Calculated properties

Q: What does mBJ give for ordered Ge$_{1.5}$Si$_{1.5}$N$_{4}$ (Pm, No. 6) (-1.5% biaxial strain in the (100) plane)?
A: The computed VBM–CBM gap is 4.80 eV.

Task: estimate the r²SCAN result for AgInBr2 (P-3m1) (+1.5% biaxial strain in the (0001) plane).
Answer: computed VBM–CBM gap 1.74 eV

Q: What does HSE give for NbNaSeS (P-6m2, No. 187) (-1.5% uniaxial strain along [0001]) (remark: doubtful: the step to a band edge, which was taken from another method's bands, may not hold here)?
A: The computed VBM–CBM gap is 1.12 eV.

Q: What does rSCAN give for SCl$_{6}$ (Im-3m, No. 229)?
A: The computed VBM–CBM gap is 0.00 eV.

Task: estimate the PBEsol+D3(BJ) result for Cd$_{2}$HgSeTe$_{2}$ (I-4m2, No. 119) (remark: doubtful: the gap is so narrow that the bands may be crossed or inverted).
Answer: computed VBM–CBM gap 0.14 eV

Task: estimate the GGA-PBEsol result for Al$_{2}$InYO$_{6}$ (P-3m1, No. 164).
Answer: computed VBM–CBM gap 2.62 eV

Q: What does GGA-PBEsol give for ordered In$_{0.5}$Ga$_{0.5}$Se (P4/mmm, No. 123) (+1.5% biaxial strain in the (001) plane)?
A: The computed VBM–CBM gap is 0.00 eV.

Task: estimate the PBE+D3(BJ) result for ordered HfS$_{1.2}$Se$_{0.8}$ (P-3m1, No. 164) (P-3m1 order with 10% unlike pairs) (remark: doubtful: the gap is so narrow that the bands may be crossed or inverted).
Answer: computed VBM–CBM gap 0.06 eV
As measured, HfS1.2Se0.8 (alloy, CdI2-type layered hexagonal, P-3m1) has a band gap of 1.66 eV (300 K, optical absorption).